First-principles data

## brannerite-type O6V2Zn
the study of doping limits (r2SCAN, against HSE06's band edges) results
p-type pinning energy relative to the VBM: 1.77 eV
n-type doping limit below the conduction band minimum: 0.70 eV

## triclinic Ba4Ge5O20Si3 in P1, carriers: electrons
HSE06 with spin-orbit coupling where it matters, at 300 K results
electron density-of-states effective mass (HSE06): 0.51 m₀

## tetragonal CsCuTe2Zn in I-4m2
r²SCAN results
calculated VBM–CBM gap: 1.1 eV

## Ag7CdZnGa7Te4S12 in P1, no spin
r²SCAN results
D_calc: 5.08 g/cm^3
E_coh: 3.28 eV atom⁻¹

## trigonal Ga2LiRh3 in P-3m1, neutral V(Li) center, Li-rich
r²SCAN results
formation energy: 2.0 eV

## triclinic Mo2Pd in P-1, treated as non-magnetic
r²SCAN results
D_calc: 10.74 g/cm^3
E_coh: 5.11 eV atom⁻¹
D(EF): 0.654 per eV per atom

## cubic GeHf3O8 in P-43m
r²SCAN results
remark: without LO-TO splitting
highest-frequency Γ mode without LO–TO splitting: 755 cm-1

## monoclinic C8Hf2Sc6W in Cm
r²SCAN results
mean atomic volume: 13 Å3/atom

## tetragonal Li2Mg3P4Sn in P-42m
r²SCAN results
net magnetic moment μ: 0.0 μ_B/atom

## cubic CoSeTe in P213
r²SCAN results
net magnetic moment μ: 0.3 μ_B/atom

## tetragonal Al6P4Se8SiZn3 in I-4, (110) facet
r²SCAN results
surface energy: 0.9 J/m²

## monoclinic Ca3CdO4 in C2/m, Na(Ca) center
r2SCAN, against HSE06's band edges results
min(ET − EV, EC − ET) for the deepest defect level: 0.80 eV
depth of the impurity acceptor level above the top of the valence band: 0.80 eV

## orthorhombic AlCaSiY in Amm2
GGA-PBEsol results
formation energy per atom: -0.5 eV atom⁻¹

## Sn3Te2Se in P-3m1
r2SCAN+rVV10 results
D_calc: 6.39 g/cm^3
formation energy ΔEcp relative to the most competing phases: 19 meV per atom
E_coh: 3.35 eV atom⁻¹
D(EF): 0.01 per eV per atom

## cubic Cu6O8Sn in Fm-3m, (211) facet
r2SCAN+U results
remark: may be polar
surface energy: 1.3 J/m²

## tetragonal AgBaLiS4Sn in I-4
HSE results
calculated Eg (direct): 2.73 eV

## rhombohedral BaN5Sc2Ta2 in R-3m
r2SCAN+rVV10 results
net magnetic moment μ: 0.0 μ_B/atom

## orthorhombic O3W in Pbcm
HSE results
mean atomic volume: 14 Å3/atom
measured: O3W (P21/c): volume 13.24 Å³/atom (diffraction)

## rhombohedral NaS2Tb in R-3m
HSE results
remark: 4f levels left out
calculated VBM–CBM gap: 3.2 eV

## perovskite HfS3Sr in Pnma, Sc(Hf) center
the study of a defect (r2SCAN, against HSE06's band edges) results
defect formation energy at mid-gap under the most favorable growth conditions: 0.22 eV

## triclinic Ir15La16O48Sb in P-1
r2SCANh results
mean atomic volume: 13 Å3/atom

## orthorhombic Fe5GeSi2 in Cmcm, H(i) center
r²SCAN results
interstitial hydrogen binding energy: -0.25 eV
volume change on inserting one H atom: -1.7 Å3
total magnetic moment of the cell with one extra H atom relative to the pristine cell: 1.87 μ_B
decrease in total magnetic moment on adding one H atom: -1.87 μ_B

## monoclinic LuMnSi2 in C2/m
r²SCAN results
bulk modulus K: 100 GPa

## rhombohedral GaN3Zn3 in R3m
r²SCAN results
mean atomic volume: 12 Å3/atom

## rhombohedral N4Si2Ti in R-3m, neutral V(N) center, N-rich
r²SCAN results
formation energy: 3.2 eV

## orthorhombic CaNaO4Sb in Pnma
derived from HSE06, and from the study of self-trapping (r2SCAN, with the carrier's self-interaction removed) results
calculated energy gap minus the level depth of the self-trapped hole polaron: 2.20 eV

## tetragonal Ag2SiSrTe4 in I-42m
r²SCAN results
mean atomic volume: 31 Å3/atom

## orthorhombic BaSe3Te in Pnma
r2SCAN+rVV10 results
mean atomic volume: 30 Å3/atom

## monoclinic Al2CoReTa2 in C2/m
r2SCAN, from the Fermi surface results
⟨ωp⟩: 3.67 eV

## triclinic BC16Ga15TiV47 in P1
r²SCAN results
mean atomic volume: 12 Å3/atom

## trigonal Bi2CdO6 in P321
r²SCAN results
calculated VBM–CBM gap: 0.2 eV

## MnGaN2 in I-42d
HSE results
calculated Eg (direct): 0.51 eV